DFT results

Q: What does r2SCAN give for B4P3N (space group P-43m) (remark: without LO-TO splitting)?
A: The highest optical phonon frequency at Γ is 887 cm-1.

Q: What does vdW-DF-cx give for Sc2InGaSe6 (space group R3) (remark: without LO-TO splitting)?
A: The highest optical phonon frequency at Γ is 248 cm-1.

Experimentally, In2O3 (R-3c) has a highest zone-centre phonon of 590 cm⁻¹ (the highest Raman-active mode, of Eg symmetry, at room temperature, by Raman scattering, on a powder).
Task: estimate the LDA result for rhombohedral In2O3 (remark: without LO-TO splitting).
Answer: highest optical phonon frequency at Γ 605 cm-1

Q: What does PET-MAD-S 1.6+D3(BJ) (machine-learned potential) give for SnSiGe2 (space group P3m1) (+1.2% uniaxial strain along [11-20]) (remark: without LO-TO splitting)?
A: The highest optical phonon frequency at Γ is 388 cm-1.

In experiments on AlN (F-43m), the highest zone-centre phonon is 646 cm⁻¹ (film, infrared spectroscopic ellipsometry).
Q: What does PBE give for AlN (space group F-43m) (remark: without LO-TO splitting)?
A: The highest optical phonon frequency at Γ is 638 cm-1.

Q: What does PET-MAD-S 1.6 (machine-learned potential) give for BiGaN2 (space group R-3m, No. 166) (remark: without LO-TO splitting)?
A: The highest optical phonon frequency at Γ is 533 cm-1.

Measurements on GaN (F-43m) find a highest zone-centre phonon of 552 cm⁻¹.
Task: estimate the r2SCAN result for GaN (space group P6_3/mmc, No. 194) (remark: without LO-TO splitting).
Answer: highest optical phonon frequency at Γ 628 cm-1

Q: What does PET-OMat-S (machine-learned potential) give for FeB-type TiSi (space group Pnma) (+1% uniaxial strain along [010], other dimensions held) (remark: without LO-TO splitting)?
A: The highest optical phonon frequency at Γ is 430 cm-1.

Q: What does r2SCAN give for Sc5GaN6 (space group P-3m1) (remark: without LO-TO splitting)?
A: The highest optical phonon frequency at Γ is 681 cm-1.

Task: estimate the PBEsol result for alpha-LiAlO2 (+1% biaxial strain in the (0001) plane) (remark: without LO-TO splitting).
Answer: highest optical phonon frequency at Γ 702 cm-1

Q: What does vdW-DF-cx give for Ca2P (space group R-3m) (remark: without LO-TO splitting)?
A: The highest optical phonon frequency at Γ is 257 cm-1.

Task: estimate the PBE+D3(BJ) result for Al2NP (space group R3m, No. 160) (+1% biaxial strain in the (0001) plane) (remark: without LO-TO splitting).
Answer: highest optical phonon frequency at Γ 646 cm-1

Task: estimate the PBEsol result for CsCl-type RuSi (space group Pm-3m) (remark: without LO-TO splitting).
Answer: highest optical phonon frequency at Γ 238 cm-1

Q: What does PET-OMat-S+D3(BJ) (machine-learned potential) give for ScInAlN3 (space group Imm2) (remark: without LO-TO splitting)?
A: The highest optical phonon frequency at Γ is 600 cm-1.

Task: estimate the SevenNet-l3i5 (machine-learned potential) result for InAlZnO4 (space group R3m) (remark: without LO-TO splitting).
Answer: highest optical phonon frequency at Γ 645 cm-1

Experimentally, unstrained GaAs (F-43m) has a highest zone-centre phonon of 269.1 cm⁻¹ (polycrystal, 295 K, micro-Raman).
Task: estimate the LDA result for GaAs (+2% biaxial strain in the (001) plane) (remark: without LO-TO splitting).
Answer: highest optical phonon frequency at Γ 265 cm-1

Task: estimate the GFN1-xTB (tight binding) result for rock salt VC (remark: without LO-TO splitting).
Answer: highest optical phonon frequency at Γ 432 cm-1

Task: estimate the PET-OMat-S (machine-learned potential) result for SbFe3O6 (space group R3, No. 146) (remark: without LO-TO splitting).
Answer: highest optical phonon frequency at Γ 613 cm-1

Q: What does vdW-DF-C09 give for CdHgSTe (space group P3m1, No. 156) (-1% biaxial strain in the (0001) plane) (remark: without LO-TO splitting)?
A: The highest optical phonon frequency at Γ is 269 cm-1.

Q: What does PBEsol give for Ge3Si (space group P-6m2, No. 187) (-3% uniaxial strain along [0001]) (remark: without LO-TO splitting)?
A: The highest optical phonon frequency at Γ is 406 cm-1.

Q: What does PBE+D3(BJ) give for CdI2-type PtSe2 (remark: without LO-TO splitting)?
A: The highest optical phonon frequency at Γ is 216 cm-1.

Q: What does PET-OMat-S (machine-learned potential) give for TiTa2Nb2N5 (space group R-3m, No. 166) (remark: without LO-TO splitting)?
A: The highest optical phonon frequency at Γ is 518 cm-1.

Task: estimate the GFN1-xTB (tight binding) result for Nb2S3Se (space group P3m1, No. 156) (remark: doubtful: it relaxed to a cell whose proportions differ from the given one's by over 8%; without LO-TO splitting).
Answer: highest optical phonon frequency at Γ 340 cm-1

Task: estimate the PET-OMat-S (machine-learned potential) result for Y2ScNb (space group Pmm2) (remark: without LO-TO splitting).
Answer: highest optical phonon frequency at Γ 185 cm-1